| compound | symmetry | case | measured | functional | remark | volume per atom [Å³/atom] |
|---|---|---|---|---|---|---|
| Mg2ScPO2 | I4/mmm | at 16 GPa | - | GGA-PBEsol | - | 12 |
| SnSi₁₁ | Cm, no. 8 | - | - | PET-OMat-S (machine-learned potential) | - | 21 |
| Cd2SeTe | R3m | - | - | PET-OMat-S (machine-learned potential) | - | 33 |
| romarchite (tin(II) oxide) | - | - | volume 17.46 Å³/atom (diffraction) | PBEsol+D3 | - | 16 |
| Si₂CGe | P-4m2, no. 115 | under biaxial strain of +1% in the (001) plane | - | GGA-PBE | - | 15 |
| KCsClI | R3m, no. 160 | - | - | GGA-PBE | - | 45 |
| Zr3Sn3N8 | Imm2 | - | - | PET-MAD-S 1.6 (machine-learned potential) | - | 13 |
| Sn₂LiB₄ | Amm2, no. 38 | - | - | rev-vdW-DF2 | - | 16 |
| B20 cobalt monogermanide | - | at 4 GPa | - | DFT-LDA | - | 12 |
| Ta₂CaSrO₆ | Imm2, no. 44 | - | - | GGA-PBE | - | 13 |
| Al₄As₃Sb | Amm2, no. 38 | - | - | GGA-PBEsol | doubtful | 24 |
| AlB₃As₄ | Imm2, no. 44 | - | - | PBE+D4 | doubtful: it relaxed to a cell whose proportions differ from the given one's by over 8% | 19 |
| VMgO₃ | Pm-3m, no. 221 | - | VMgO3 (Cmmm): volume 13.88 Å³/atom (diffraction) | GGA-PBE | - | 11 |
| RuPt2NiSi2 | R-3m | - | - | PET-OMat-S (machine-learned potential) | - | 15 |
| B11 ZrAg | P4/nmm | - | volume 19.85 Å³/atom (diffraction) | r2SCAN meta-GGA | - | 20 |
| Zr₂NS | P4/mmm, no. 123 | - | - | GGA-PBE | - | 15 |
| NiPtGe₂ | Pmn2₁, no. 31 | - | - | PET-OMat-S (machine-learned potential) | - | 15 |
| Ni3Fe | I4/mmm | -2.4% biaxial strain in the (001) plane | unstrained Ni3Fe (Pm-3m): volume 11.14 Å³/atom (diffraction) | CHGNet 0.3.0 (machine-learned potential) | - | 11 |
| antiferrodistortive strontium titanium trioxide | - | - | volume 11.84 Å³/atom (diffraction) | rigid-ion Morse (force field) | doubtful | 12 |
| TiHfBaEuO₆ | F-43m, no. 216 | under biaxial strain of -3% in the (001) plane | - | CHGNet 0.3.0+D3(BJ) (machine-learned potential) | - | 13 |
| WZ aluminium arsenide | - | - | AlAs (F-43m): volume 22.67 Å³/atom (diffraction) | rSCAN | - | 23 |
| GaInSc₂Se₆ | R3, no. 146 | under biaxial strain of +3% in the (0001) plane | - | GGA-PBEsol | - | 24 |
| Mg₂C₂O₃S₃ | C2, no. 5 | - | - | GGA-PBE | - | 19 |
| ZrCl₃ (zirconium(III) chloride) | P6₃/mcm, no. 193 | under biaxial strain of +1.6% in the (0001) plane | unstrained ZrCl3 (C2/m): volume 40.84 Å³/atom (diffraction) | rev-vdW-DF2 | - | 27 |
| CsRe2P2 | I4/mmm | - | - | PET-OMat-S (machine-learned potential) | - | 23 |
| TiZr | Pm-3m, no. 221 | at 15 GPa | - | GGA-PBE | - | 18 |
| Hf₂ScLaO₇ | C2, no. 5 | ordered, space group C2, 100% unlike pairs | - | GGA-PBEsol | - | 15 |
| Sn₂Si₄C₃Ge₃ | P3m1, no. 156 | under biaxial strain of +3.6% in the (0001) plane | - | rev-vdW-DF2 | - | 19 |
| AlCoNb₂S₂ | Pm, no. 6 | -0.5% [100] uniaxial strain | - | PET-OMat-S (machine-learned potential) | - | 15 |
| LiKH₂O₂ | P-4m2, no. 115 | - | - | r2SCAN meta-GGA | - | 12 |
| KCs₂SbI₆ | Fm-3m, no. 225 | - | - | r2SCAN meta-GGA | - | 51 |
| AlB₃N₄ | Pm, no. 6 | +1% [100] uniaxial strain | - | rev-vdW-DF2 | - | 8 |